Calculated properties

GdPt (Pnma) by DFT (PBE) → length of lattice vector a 7.155 Å, b-axis lattice constant 4.547 Å, c lattice constant 5.640 Å [lab value: a = 7.164, b = 4.458, c = 5.574 Å (diffraction, on the paper's own axes)]
VMoO5 (P4/n) by DFT (r2SCAN) → length of lattice vector a 6.588 Å, c lattice constant 4.340 Å [lab value: a = 6.608, c = 4.265 Å (diffraction)]